Calculated properties

W2Mo2S2Te5Se (Cm, No. 8), +1.5% (001) biaxial strain; CHGNet 0.3.0+D3(BJ) (machine-learned potential); cell volume per atom: 22.5 Å3/atom
TaNbPtS6 (Cm, No. 8); LDA; cell volume per atom: 19.0 Å3/atom
Co5Cu7 (Cmmm, No. 65); HSE (remark: doubtful); cell volume per atom: 12.2 Å3/atom
MnZnF4 (P21212, No. 18); PET-OMat-S (machine-learned potential); cell volume per atom: 12.8 Å3/atom
Cu4AlGaO7 (P63/mmc, No. 194); SevenNet-0 (machine-learned potential); cell volume per atom: 11.0 Å3/atom
Cs2KMoBrCl5 (I4mm, No. 107); GGA-PBEsol; cell volume per atom: 31.6 Å3/atom
C18H12N2Se2 (P-1, No. 2), under 6 GPa; r2SCAN+D3(BJ); cell volume per atom: 8.5 Å3/atom
BaIrO3 (P63/mmc, No. 194); LDA+SOC; cell volume per atom: 13.9 Å3/atom [experimental value: BaIrO3 (Pm-3m): volume = 13.79 Å³/atom (diffraction)]